Computed values

With LDA, we obtain for tetragonal CsLiSe (P4/nmm) a mean atomic volume of 26.7 A^3/atom.
Calculations on orthorhombic AsCuNa₂ (Cmcm) with GGA-PBEsol yield a mean atomic volume of 20.5 A^3/atom.
With rVV10, we obtain for rhombohedral AsPS₆Ti (R3) a mean atomic volume of 23.3 A^3/atom.
Calculations on InGaAl4P2Sb4 (Cm) with HISS+SOC yield a mean atomic volume of 26.5 A^3/atom.
Calculations on monoclinic AlGa₃O₈Ti (Cm) with GGA-PBEsol yield a mean atomic volume of 10.9 A^3/atom.
With r²SCAN, we obtain for tetragonal AgCuO₄S (I4̄) a mean atomic volume of 13.3 A^3/atom.
With GGA-PBEsol, we obtain for orthorhombic BaMg₃ (Pmmm) a mean atomic volume of 29.6 A^3/atom.
Calculations on tetragonal AuTa (P4/nmm) (2 + 2 superlattice) with r²SCAN yield a mean atomic volume of 17.5 A^3/atom.
With PET-OMAD-S (machine-learned potential), we obtain for tetragonal Au₂BaZn₂ (I4/mmm) a mean atomic volume of 22.1 A^3/atom.
Calculations on tetragonal HfMgPd₂ (P4/mmm) with HSEsol yield a mean atomic volume of 17.1 A^3/atom.
Experiment gives TiSb2 (I4/mcm) a volume of 21.51 Å³/atom (293 K, diffraction). With MS1, we obtain for TiSb2 (P4/nmm) a mean atomic volume of 22.2 A^3/atom.
With r2SCAN+SOC, we obtain for trigonal AgF₆GaIn₂ (P3̄m1) a mean atomic volume of 18.1 A^3/atom.
Calculations on BeCN2 (I-4m2) (+1.5% biaxial strain in the (001) plane) with PET-OMat-S (machine-learned potential) yield a mean atomic volume of 9.9 A^3/atom.
Calculations on tetragonal BiFNa₂Sr (P4/mmm) with MS2 yield a mean atomic volume of 24.2 A^3/atom.
With PET-OMat-S (machine-learned potential), we obtain for monoclinic PbSSeSn (P2/m) a mean atomic volume of 27.5 A^3/atom.
With rVV10, we obtain for trigonal ordered ReS₀.₅Se₀.₅Te (P3m1) a mean atomic volume of 22.9 A^3/atom.
With HSE06+D3(BJ), we obtain for trigonal SeTe₅Zr₃ (P3m1) (+1.6% biaxial strain in the (0001) plane) a mean atomic volume of 27.8 A^3/atom.
Calculations on HgGaI4 (P-1) with vdW-DF3-opt1 yield a mean atomic volume of 37.3 A^3/atom.
With r²SCAN, we obtain for orthorhombic ordered Cs₀.₆Li₀.₄Cl (Imm2) a mean atomic volume of 29.4 A^3/atom.
With r²SCAN, we obtain for monoclinic Ge₄Pd₃Pt (Pm) a mean atomic volume of 16.2 A^3/atom.
With GGA-PBEsol, we obtain for rhombohedral CaLi₂Na₂P₂ (R3̄m) (-1.6% uniaxial strain along [1-100]) a mean atomic volume of 19.0 A^3/atom.
With SOGGA, we obtain for rhombohedral ordered In₀.₂₅Al₀.₇₅P₀.₇₅Sb₀.₂₅ (R3m) a mean atomic volume of 23.5 A^3/atom.
With r²SCAN, we obtain for tetragonal ordered Mg₀.₄Cd₀.₆Te (I4̄m2) (+1.6% uniaxial strain along [100]) a mean atomic volume of 34.8 A^3/atom.
With MS0, we obtain for cubic CuHfInNi (F4̄3m) (-1% biaxial strain in the (001) plane) a mean atomic volume of 15.1 A^3/atom.
With PET-MAD-S 1.6 (machine-learned potential), we obtain for monoclinic Cd₄Hg₂S₃Se₂Te (C2) (at 4 GPa) a mean atomic volume of 26.4 A^3/atom.
With PET-OMat-S (machine-learned potential), we obtain for rhombohedral Fe₂MgPb₂S₅ (R3m) a mean atomic volume of 20.0 A^3/atom.
Calculations on CaInAuAl (Cmc21) with r2SCAN+SOC yield a mean atomic volume of 21.6 A^3/atom.
With MACE-MPA-0 (machine-learned potential), we obtain for full-Heusler Co₂GeMn (+1.6% uniaxial strain along [111]) a mean atomic volume of 11.9 A^3/atom.
With r²SCAN, we obtain for hexagonal Cu₂Nb (P6/mmm) (at 12 GPa) a mean atomic volume of 12.8 A^3/atom.
Calculations on VMnAl2 (F-43m) with MACE-MPA-0 (machine-learned potential) yield a mean atomic volume of 12.7 A^3/atom.
With rVV10, we obtain for monoclinic MoS₅TeW₂ (Cm) a mean atomic volume of 20.2 A^3/atom.
Calculations on tetragonal Al₃IrRh₂ (P4/mmm) with GGA-PBEsol yield a mean atomic volume of 13.2 A^3/atom.